DFT results

Sn2ZrHf3 [P-4m2, No. 115]; PET-OMAD-S (machine-learned potential) (remark: without LO-TO splitting); highest Γ-point phonon frequency 218 cm^-1
PdCs2H2 [I4/mmm, No. 139]; GGA-PBEsol; lowest zone-center optical phonon frequency (negative if imaginary) 27.10 cm^-1; average ε_∞ 5.303; static refractive index n(0) averaged over directions 2.303
Ga4N3P [Cm, No. 8]; PET-MAD-S 1.6 (machine-learned potential); formation enthalpy -0.4 eV atom⁻¹
CaSr3Cl8 [I4/mmm, No. 139]; SevenNet-0 (machine-learned potential) (remark: without LO-TO splitting); highest Γ-point phonon frequency 195 cm^-1
O1-NiO2 [P-3m1]; MACE-MPA-0+D3(BJ) (machine-learned potential) (remark: doubtful: it relaxed to a cell whose proportions differ from the given one's by over 8%); lowest zone-center optical phonon frequency (negative if imaginary) 435.9 cm^-1
NiFe2Mn2 [I4mm, No. 107], +0.5% uniaxial strain along [001]; PBEsol+DMFT; largest local d moment surviving at long times in the paramagnet 3.591 μB; largest instantaneous d-shell magnetic moment 3.734 μB
magnesium orthogermanate [Imma, No. 74]; HSE (remark: doubtful); directionally averaged hole effective mass (harmonic mean) 2.915 m_e
CrAg2O2 [P-3m1, No. 164]; MACE-MPA-0 (machine-learned potential) (remark: without LO-TO splitting); highest Γ-point phonon frequency 534 cm^-1
scheelite-type CaMoO4 [I41/a], +3% biaxial strain in the (110) plane; LDA; volume per atom 13 A^3/atom [experiment: unstrained CaMoO4 (I41/a): volume = 12.99 Å³/atom (298 K, diffraction)]
CdHg2SnTe4 [I-4]; r2SCAN+D3(BJ)-ATM; effective mass of electrons 0.24 m_e
magnesium indium selenide [I-42m, No. 121], +1.6% biaxial strain in the (110) plane, other dimensions held; r²SCAN; lowest zone-center optical phonon frequency (negative if imaginary) 64.87 cm^-1
Ba3In4O9 [R-3]; GGA-PBEsol; lowest zone-center optical phonon frequency (negative if imaginary) -107.4 cm^-1; average ε_∞ 4.830; static refractive index n(0) averaged over directions 2.198; optical birefringence (extraordinary minus ordinary) 0.047